Calculated properties

compound, symmetry, theory, G [GPa], modulus of elasticity [GPa], observed
CaBe₈C₃N₂, P3̄m1, DFT (r2SCAN), 197, 440, -
La₉Rh₂Te₇, Immm, r2SCAN+rVV10, 27, 70, -
Sc₂Pt, Pnma, DFT (r2SCAN), 29, 79, -
YAl(BO₃)₂, R3̄, DFT (r2SCAN), 87, 225, -
MoRe₃C₂, P6̄m2, DFT (r2SCAN), 257, 633, -
CaFe2O4-type SrY₂O₄, -, DFT (r2SCAN), 68, 173, "shear modulus = 64 GPa (polycrystal, 99% dense, ultrasonic pulse-echo), Young's modulus = 162 GPa (polycrystal, 298 K, 98.8% dense, ultrasonic pulse-echo)"
Zr₈TiNbZn₂Sb₄, I4̄2m, DFT (r2SCAN), 64, 164, -
NiCr₃Ru₄(BO₃)₈, R3̄, r2SCAN+U, 108, 276, -
Ni₇Cu₄Al, Pmmm, DFT (r2SCAN), 82, 216, -
Mn₂Co₂GeSi, P2₁/m, DFT (r2SCAN), 78, 203, -
Ca₃Y₂Si₃O₁₂, Ia3̄d, DFT (r2SCAN), 59, 153, -
NaGaO₂, R3̄m, r2SCAN+rVV10, 88, 218, -
ScNb₃C₄, Cmmm, DFT (r2SCAN), 205, 492, -
LaYbAsTe, P4/mmm, r2SCAN+rVV10, 38, 94, -
Ti2Si, Immm, DFT (r2SCAN), 58, 155, -
Ca₂AuSi₃, Fmmm, DFT (r2SCAN), 55, 132, -